B2 AuCd (Pm-3m): theory against experiment

### Volume
| source | value | notes |
|---|---|---|
| PBEsol | 18.29 Å³/atom | calculated |
| PET-OMat-S (machine-learned potential) | 19.5 Å³/atom | calculated |
| r2SCAN+rVV10 | 18.67 Å³/atom | calculated |
| PBE+D3(BJ) | 18.54 Å³/atom | calculated |
| PET-OMAD-S (machine-learned potential) | 18.25 Å³/atom | calculated |
| PBE | 19.42 Å³/atom | calculated |
| SCAN | 18.51 Å³/atom | calculated |
| r2SCAN | 18.83 Å³/atom | calculated |
| LDA | 17.69 Å³/atom | calculated |
| RPBE | 20.14 Å³/atom | calculated |
| MACE-MPA-0 (machine-learned potential) | 19.43 Å³/atom | calculated |
| AM05 | 18.3 Å³/atom | calculated |
| BLYP | 19.95 Å³/atom | calculated |
| rVV10 | 19.84 Å³/atom | calculated |
| expt. | 18.30 Å³/atom | diffraction |

### Formation energy
| source | value | notes |
|---|---|---|
| r2SCAN | -0.209 eV/atom | calculated |
| the RPA on formation and cohesion (on PBEsol's orbitals) | -0.22 eV/atom | calculated |
| PET-MAD-S 1.6 (machine-learned potential) | -0.203 eV/atom | calculated |
| PET-OMat-S (machine-learned potential) | -0.176 eV/atom | calculated |
| PBE | -0.192 eV/atom | calculated |
| PBEsol | -0.202 eV/atom | calculated |
| LDA | -0.207 eV/atom | calculated |
| expt. | -37.8 kJ/mol, or -0.196 eV/atom | formation enthalpy |

### Lattice constant a
| source | value | notes |
|---|---|---|
| r2SCAN | 3.353 Å | calculated |
| PBEsol | 3.321 Å | calculated |
| PBE | 3.387 Å | calculated |
| expt. | 3.34 Å | CsCl type |
| expt. | 3.323 Å | β1 (B2), stable above 60-80 °C |
| expt. | 3.33 Å | β, cP2 |
| expt. | 3.327 Å | CsCl type (B2) |